{"formula": "TiNbSiGe", "sg": "Pmmm, orthorhombic", "case": "at 5 GPa", "xc": "PBEsol", "DOS within ~0.2 eV of EF [states/eV per atom]": 0.581, "average vF [10⁵ m/s]": 4.704}
{"formula": "GaAlSb2", "sg": "Cm", "xc": "r2SCAN", "remark": "doubtful: it includes the strain energy of another functional's geometry", "formation energy from the elements [eV/atom]": -0.2}
{"formula": "MnCo2", "sg": "P-3m1", "xc": "PBEsol", "theoretical density [g cm⁻³]": 9.480, "mean distance to the closest neighbouring atom [Å]": 2.408, "unit-cell edge length a [Å]": 2.423, "unit-cell parameter c [Å]": 5.953, "mean Mn-site bond distance (CN = 12) [Å]": 2.415}
{"formula": "CdI2-type tin diselenide", "case": "at 4 GPa", "measured": "SnSe2 (P-3m1) at ambient pressure: volume 25.74 Å³/atom (diffraction)", "xc": "LDA", "mean atomic volume [Å³/atom]": 22}